DFT results

DFT (PBEsol) gives rhombohedral Sb (R-3m) (-1.5% biaxial strain in the (0001) plane) (remark: without LO-TO splitting) a highest phonon wavenumber at q = 0 (without LO–TO splitting) of 137 1/cm. Measurements on unstrained Sb (rhombohedral beta-phase (grey arsenic type), R-3m) find a highest zone-centre phonon of 149.2 cm⁻¹ (Raman spectroscopy).
SevenNet-l3i5 (machine-learned potential) predicts that NaAgCuF4 (Pc) (+6.75% shear strain between [010] and [001]) has a strain energy of 2.484 meV per atom and a shear stress τ of 0.886 GPa.
MACE-MPA-0 (machine-learned potential) predicts that MgCdZn2O4 (P3m1, #156) has a K0 of 109 GPa.
optB86b-vdW gives SiC (R3m, #160) an electronic DOS in a window of about ±0.2 eV centered on the Fermi energy of 0.170 states/eV per atom.
DFT (PBE) predicts that Sr2TiRuO6 (P4/mmm, #123) ((001)-plane biaxial strain: +1.5%) has a strain perpendicular to the (001) plane of -0.790 %.
r2SCAN meta-GGA gives LaHg2 (P6/mmm, #191) ((0001)-plane biaxial strain: -1%) (remark: without LO-TO splitting) a highest phonon wavenumber at q = 0 (without LO–TO splitting) of 121 1/cm.
PBE0@PBE gives Mg4Ga2O7 (P63/mmc, #194) a calculated minimum direct band gap of 5.064 eV.
DFT (PBE) predicts that a freestanding sheet of NbSe2 (remark: without LO-TO splitting) has a highest phonon wavenumber at q = 0 (without LO–TO splitting) of 285 1/cm.